DFT results

With PBEsol+U, we obtain for Fe1 N1 in F-43m, cubic (remark: signs depend on the cell's orientation) a piezoelectric stress coefficient e14 of -0.49 C/m².
With r²SCAN+rVV10, we obtain for BiSiTe3 in P-31m (at 600 K) a phonon thermal conductivity (κ_ph) of 1.1 W/m·K, an isotopically pure κ_ph of 1.1 W/m·K, a lattice thermal conductivity at a crystallite size of 100 nm of 0.84 W/m·K, a phonon thermal diffusivity of 0.92 mm²/s, an isochoric volumetric heat capacity of 1.21 MJ/(m³ K) and an anharmonic linewidth/frequency (heat-capacity-weighted, %) of 3.3.
Experiment gives Ca2CdP2 (Cmc21) a volume of 23.95 Å³/atom (296 K, diffraction). With r2SCAN, we obtain for Ca2CdP2 in Cmc21 a cell volume per atom of 23.8 Å^3/atom.
Calculations on CaSnN2 in R-3m with r2SCAN yield a minimum Sn–N interatomic distance of 2.26 angstrom and a minimum Ca–N interatomic distance of 2.46 angstrom.
With r²SCAN+SOC, we obtain for conduction-band electrons in Ag1 Ca1 F6 In1 in P4₂nm, tetragonal a Seebeck coefficient α for a doping density of 1e+18/cm³ at 600 K of -508 uV/K, a Seebeck coefficient α for a doping density of 1e+19/cm³ at 600 K of -312 uV/K and a Seebeck coefficient α for a doping density of 1e+20/cm³ at 600 K of -136 uV/K.
With r²SCAN and PBEsol+U, we obtain for Sr2Pb2HoCu3O8 in P4/mmm (remark: has imaginary modes) an ε_∞ of 7.25, a refr. index of 2.69, a birefringence δ of 0.278, a sub-bandgap reflectance of 0.210, an electronic polarisability of 36.6 Å³ per formula unit and a highest polar longitudinal optical phonon frequency of 675 cm-1.
With r2SCAN, we obtain for Bi4O4Se3 in Amm2 (remark: has imaginary modes; without LO-TO splitting) a maximum zone-center phonon frequency (no LO-TO splitting) of 419 cm-1.
With HSE06, we obtain for Cr1 Cs2 F10 H4 in P2₁/c, monoclinic an ε_∞ of 2.07, a refr. index of 1.44, a birefringence δ of 0.050, a sub-bandgap reflectance of 0.032 and an electronic polarisability of 15.6 Å³ per formula unit.
With r²SCAN+rVV10, we obtain for Br1 O1 Pr1 in P4/nmm, tetragonal (at 600 K) a third- to second-order force ratio F_3/F_2 in percent at classical thermal displacements of 20, a % of heat-carrying phonon scattering from 4ph processes of 16 and a wave-like tunneling share of κ_L in percent of 5.
Calculations on Ba2 O5 Sc2 in Ima2, orthorhombic (at 600 K) with r2SCAN yield a third- to second-order force ratio F_3/F_2 in percent at classical thermal displacements of 23, a % of heat-carrying phonon scattering from 4ph processes of 16 and a wave-like tunneling share of κ_L in percent of 32.
With r2SCAN, we obtain for Al4 C4 Th1 in I4/m, tetragonal a distance to the convex hull of 0.0 meV/atom, a cohesive energy E_c of 5.97 eV atom⁻¹, a mass per unit volume of 5.72 g cm⁻³ and a formation energy with SOC of -0.332 eV atom⁻¹.
With r2SCAN, we obtain for CrB-type YbSi in Cmcm a cell volume per atom of 21.8 Å^3/atom.
Calculations on Rb2LiAsO4 in Cmc21 with r2SCAN yield a highest phonon frequency ω_max of 875 cm-1, an ω_LO,max at Γ of 875 cm-1, a phonon band center of 322 cm-1, a Debye characteristic temperature from the first moment of the phonon spectrum of 618 K, a widest phononic band gap of 237 cm-1 and a zero-point energy of 59.9 meV/atom.
With r²SCAN+U+rVV10, we obtain for Cl7 Cs1 Ti2 in P2₁/m, monoclinic (at 600 K) a lattice thermal conductivity along the a axis of 0.29 W/m·K, a b-direction phonon thermal conductivity k_ph of 0.79 W/m·K and a κ_ph ∥ c of 0.37 W/m·K.
With r2SCAN, we obtain for the Y 3d core level of YAl7N8 in Cm (reference: yttrium, in space group 194) a VBM-referenced binding energy (BE) of 153.81 eV, a core-electron binding energy shift (ΔCEBE) of -1.99 eV, an initial-state core-level shift of -4.00 eV and a final-state contribution to the core-level shift of 2.02 eV.
Calculations on Ca2 O7 Sb2 in Fd-3m, cubic with r2SCAN yield an average LO phonon energy of 70 meV.
With HSE06+SOC, we obtain for free holes in Ge2 O3 in R-3, rhombohedral a Seebeck coefficient α for a doping density of 1e+18/cm³ at room temperature of 441 uV/K, a Seebeck coefficient α for a doping density of 1e+19/cm³ at room temperature of 248 uV/K, a Seebeck coefficient α for a doping density of 1e+20/cm³ at room temperature of 90 uV/K and a Seebeck coefficient α for a doping density of 1e+21/cm³ at room temperature of 28 uV/K.
Calculations on conduction-band electrons in H1 Li1 O4 S1 in P2₁/c, monoclinic with r²SCAN+SOC yield a max. power factor/τ (T = 300 K) of 3.3 ×10¹⁰ W/(m K² s), a max. power factor/τ (T = 600 K) of 9.0 ×10¹⁰ W/(m K² s) and a max. power factor/τ (T = 900 K) of 16 ×10¹⁰ W/(m K² s).
Calculations on F4 K2 Pd1 in C2/m, monoclinic (at 300 K) with r2SCAN yield a phonon thermal conductivity (κ_ph) of 1.7 W/m·K, an isotopically pure κ_ph of 1.7 W/m·K, a lattice thermal conductivity at a crystallite size of 100 nm of 1.4 W/m·K, a phonon thermal diffusivity of 0.80 mm²/s, an isochoric volumetric heat capacity of 2.14 MJ/(m³ K) and an anharmonic linewidth/frequency (heat-capacity-weighted, %) of 5.6.
With r²SCAN+rVV10, we obtain for Ba4 In2 S5 Te2 in P4/mbm, tetragonal an average on-site IFC (Ba) of 66 N/m, an average on-site IFC (In) of 148 N/m, an average on-site IFC (Te) of 85 N/m and an average on-site IFC (S) of 89 N/m.
Calculations on Lu2 O11 Ti4 in C2/c, monoclinic with r2SCAN (remark: without LO-TO splitting) yield a maximum zone-center phonon frequency (no LO-TO splitting) of 786 cm-1.
Calculations on CaCuO2 in Cmmm (at 300 K) with r2SCAN yield a third- to second-order force ratio F_3/F_2 in percent at classical thermal displacements of 18, a % of heat-carrying phonon scattering from 4ph processes of 11 and a wave-like tunneling share of κ_L in percent of 9.
Calculations on As1 Bi1 Hf4 P2 in P-6m2, hexagonal with PBEsol+SOC yield an electrical resistivity along the a axis at room temperature of 35 micro-ohm cm and a ρ (I ∥ c) at room temperature of 76 micro-ohm cm.
With r2SCAN, we obtain for Ga2 S3 Te1 Zn1 in P1, triclinic (remark: signs depend on the cell's orientation) an EO coefficient r22 of 0.78 pm/V, an EO coefficient r23 of 0.66 pm/V, an EO coefficient r51 of -0.64 pm/V, an EO coefficient r61 of 0.46 pm/V, an EO coefficient r62 of 0.36 pm/V and an EO coefficient r12 of 0.36 pm/V.